Computed values

AlB2-type ZrB<sub>2</sub>, +2% [0001] uniaxial strain, lateral dimensions fixed | r²SCAN | density of states within about 0.2 eV of the Fermi level: 0.101 states/eV per atom | energy relative to the unstrained cell: 5.459 meV/atom | uniaxial stress, positive in tension: 8.402 GPa
Mg<sub>5</sub>PdIn<sub>2</sub> [I4/mmm], (001) biaxial strain, ε = +1% | HSE03 (remark: doubtful) | density of states within about 0.2 eV of the Fermi level: 0.389 states/eV per atom
BaCd<sub>3</sub>O<sub>4</sub> [Cmmm] | GGA-PBEsol | density of states within about 0.2 eV of the Fermi level: 0.161 states/eV per atom
Y2AgZn4Ga3 [P-4m2] | HISS | density of states within about 0.2 eV of the Fermi level: 0.265 states/eV per atom
Ti<sub>2</sub>CuAl [P2<sub>1</sub>/m], uniaxial strain ∥ [100]: -1.2% | vdW-DF | density of states within about 0.2 eV of the Fermi level: 0.755 states/eV per atom
CeFeGe2 [Cmcm] | MS0 | density of states within about 0.2 eV of the Fermi level: 1.131 states/eV per atom
Zr<sub>2</sub>WAl [P4/mmm], with the lattice vectors of Ti<sub>2</sub>WAl | r²SCAN | density of states within about 0.2 eV of the Fermi level: 0.529 states/eV per atom | mean Fermi velocity: 4.868 10⁵ m/s | shear modulus (Hill average): 85.01 GPa | Young's modulus (Hill average): 228.2 GPa | elastic constant C11: 335.4 GPa | elastic constant C12: 217.7 GPa
TiPt<sub>2</sub>Al [Fm-3m] | HSE12s | density of states within about 0.2 eV of the Fermi level: 0.586 states/eV per atom | mean Fermi velocity: 5.366 10⁵ m/s
AlB2-type TaB<sub>2</sub>, (10-10) biaxial strain, ε = -1.5% | r²SCAN | density of states within about 0.2 eV of the Fermi level: 0.309 states/eV per atom | mean Fermi velocity: 9.276 10⁵ m/s | energy relative to the unstrained cell: 8.701 meV/atom | mean in-plane stress, positive in tension: -10.26 GPa
ordered Hf<sub>0.5</sub>Zr<sub>0.5</sub>Mn<sub>2</sub> [F-43m], tetrahedral spin order | WC | density of states within about 0.2 eV of the Fermi level: 1.698 states/eV per atom | largest spin moment on one atom: 0.191 μB
AlB2N2Sb [P3m1], on the lattice of AlB2N2As | GGA-PBEsol | density of states within about 0.2 eV of the Fermi level: 0.172 states/eV per atom
Nd2CuO4 [I4/mmm], on the lattice of Dy2CuO4 | N12 | density of states within about 0.2 eV of the Fermi level: 1.251 states/eV per atom | spin polarisation near the Fermi level: 93.82 % | largest spin moment on one atom: 2.800 μB [expt.: unstrained Nd2CuO4 (I4/mmm): ordered moment = 1.3 μB (for Nd, 0.4 K, neutron diffraction)]